First-principles data

crystal, space group, case, method, remark, computed energy band gap [eV], expt.
ordered W0.5Mo0.5Se2, "P-6m2, No. 187", under biaxial strain of -1.6% in the (0001) plane, PBE0@PBE, -, 1.9, "W0.5Mo0.5Se2 (monolayer, P63/mmc): optical gap 1.65 eV (monolayer, 12 K, photoluminescence)"
H8InLi3N4, "I-4, No. 82", -, WC, -, 1.2, -
O6SnSrZr2, "P4/mmm, No. 123", under 4 GPa, DFT-PBEsol, -, 2.9, -
AlAuSe2, "Pmn2_1, No. 31", -, r²SCAN+D3(BJ), "doubtful: the k-points may have missed a band edge, or a crossing of bands", 0.6, -